Within SG4, Sr6SnPbNF in F-43m, #216 is found to have a calculated VBM–CBM gap of 0.00 eV.
CaMg6In2 in P4/mmm, #123 was studied in PET-OMat-S (machine-learned potential), where its formation energy equals -0.12 eV per atom.
Nb3VO10 in Pm was studied in HSE06+D3(BJ), where its calculated VBM–CBM gap equals 3.16 eV.
β-V2O5 in P21/m was studied in PBE0, where its calculated min. direct gap equals 3.961 eV. As measured, V2O5 (Pmmn) has a smallest direct gap of 2.3 eV (powder, diffuse reflectance).
Ga2Se2S in Cm, #8 ((100) in-plane biaxial strain of -3%) was studied in r²SCAN+D3(BJ), where its lattice parameter a equals 19.62 Å, its b-axis length equals 3.640 Å, its cell length c equals 5.964 Å, its density ρ equals 5.137 g/cm3, its mean nearest-neighbour distance equals 2.351 Å and its minimum first-shell distance around S equals 2.263 Å.
Lu3ScB8 in P6/mmm, #191 was studied in PET-OMat-S (machine-learned potential), where its volume per atom equals 11.0 A^3/atom.
Within HSE06, MgLa2ZrO6 in R-3, #148 is found to have a calculated min. direct gap of 6.156 eV.
Ca2PF in Pmmn, #59 was studied in PBEsol+D3, where its minimum optical phonon frequency ω_min at the Γ point (imaginary modes negative) equals 92.93 cm-1.
Ta5V in Cmmm, #65 ((010) in-plane biaxial strain of +0.75%) was studied in HSE06, where its calculated VBM–CBM gap equals 0.00 eV.
Within PET-MAD-S 1.6 (machine-learned potential), HfZr2Zn3Al6 in C2/m, #12 is found to have a bulk modulus of 101 GPa.
Within HSE06, Pb2Sn2S3Se in R-3m (-4.5% uniaxial strain along [0001], other dimensions held) is found to have a calculated VBM–CBM gap of 0.00 eV.
Within BEEF-vdW, LuMn2O6 in P-31m is found to have an electronic DOS in a window of about ±0.2 eV centered on the Fermi energy of 0.516 states/eV per atom, a spin polarization ratio near the Fermi energy of 100 % and a highest spin moment of any atom of 2.502 μ_B.
D022 TiAl3 was studied in PBEsol, where its bulk modulus equals 112 GPa. Measurements on TiAl3 (I4/mmm) find a bulk modulus of 97 GPa (ultrasonic pulse echo).
B1 BaO ((001) in-plane biaxial strain of +1%) was studied in HSE06, where its calculated min. direct gap equals 3.208 eV. When unstrained BaO (NaCl type, Fm-3m) is measured, the smallest direct gap is 3.98 eV (single crystal, 2 K, direct gap at X point).
Within G0W0+BSE, Ge2ClF5 in I4mm, #107 is found to have a binding energy of the first direct exciton of 1.662 eV, a lowest optically allowed excitonic transition energy of 4.957 eV and a refractive index at 589 nm including excitonic effects of 1.730.
Ga5AlPN5 in P3m1, #156 was studied in PBEsol, where its electronic DOS in a window of about ±0.4 eV centered on the Fermi energy equals 0.066 states/eV per atom, its shear modulus (VRH average) equals 80.47 GPa, its E_Hill equals 206.5 GPa, its stiffness matrix element C11 equals 268.9 GPa, its stiffness matrix element C12 equals 110.4 GPa and its stiffness matrix element C13 equals 90.84 GPa.
Within PBEsol, Ag2NaInBr4 in P2/m (on the lattice of K2NaInBr4) is found to have a minimum optical phonon frequency ω_min at the Γ point (imaginary modes negative) of -58.87 cm-1.
SrScGa in P4/nmm, #129 was studied in GAM (remark: doubtful: it relaxed to a cell whose proportions differ from the given one's by over 8%), where its calculated VBM–CBM gap equals 0.00 eV.
Within LDA, Cd2Zn2SSe3 in Amm2, #38 is found to have a volume per atom of 23.7 A^3/atom.
Within r2SCAN, ilmenite-type ZnGeO3 ((11-20) in-plane biaxial strain of -1.5%) is found to have a calculated min. direct gap of 3.440 eV.
HfNi4Au in F-43m was studied in HSE06, where its minimum optical phonon frequency ω_min at the Γ point (imaginary modes negative) equals 122.9 cm-1.
Within PET-MAD-S 1.6 (machine-learned potential), Mg4Cu2In in R-3m is found to have a shear modulus (VRH average) of 10.96 GPa, an E_Hill of 30.67 GPa, a stiffness matrix element C11 of 79.94 GPa, a stiffness matrix element C12 of 70.55 GPa, a stiffness matrix element C13 of 21.04 GPa and a stiffness matrix element C33 of 82.73 GPa.
Y2ScAlO6 in R-3, #148 (in the La2ScAlO6 lattice) was studied in HSE06, where its calculated VBM–CBM gap equals 6.00 eV.
2H-SnS2 ([11-20], [1-100] shear strain component = +4.5%) was studied in rev-vdW-DF2, where its calculated VBM–CBM gap equals 0.94 eV. Experiment gives unstrained SnS2 (P-3m1) a band gap of 2.14 eV (300 K, optical absorption).
Within LDA, SrPb2Bi in P4/mmm (-0.8% biaxial strain in the (110) plane) is found to have a calculated VBM–CBM gap of 0.00 eV.
Within PBEsol, LaCoRh in Imma, #74 (remark: not the ground state) is found to have a formation energy of -0.38 eV per atom.
YRuCu in Imma, #74 was studied in N12, where its electronic DOS in a window of about ±0.2 eV centered on the Fermi energy equals 0.640 states/eV per atom.
HfAg5 in P4/mmm, #123 was studied in PET-OMat-S (machine-learned potential), where its shear modulus (VRH average) equals 22.18 GPa, its E_Hill equals 61.48 GPa, its stiffness matrix element C11 equals 104.0 GPa, its stiffness matrix element C12 equals 79.56 GPa, its stiffness matrix element C13 equals 83.52 GPa and its stiffness matrix element C33 equals 105.2 GPa.
Zr3SiSe in Cmcm, #63 ((001) in-plane biaxial strain of +1.6%) was studied in HISS, where its volume per atom equals 20.8 A^3/atom.
MgRh5 in P-62m, #189 ((0001) plane strained biaxially by +2%, remaining dimensions unchanged) was studied in LDA, where its calculated VBM–CBM gap equals 0.00 eV.
Ni4NbV3 in I4/mmm, #139 was studied in PBEsol, where its electronic DOS in a window of about ±0.2 eV centered on the Fermi energy equals 0.955 states/eV per atom, its shear modulus (VRH average) equals 81.04 GPa, its E_Hill equals 216.6 GPa, its stiffness matrix element C11 equals 373.8 GPa, its stiffness matrix element C12 equals 114.1 GPa and its stiffness matrix element C13 equals 163.3 GPa.
Sr5Se2S2Te in Cm, #8 was studied in HSE06, where its calculated VBM–CBM gap equals 3.00 eV.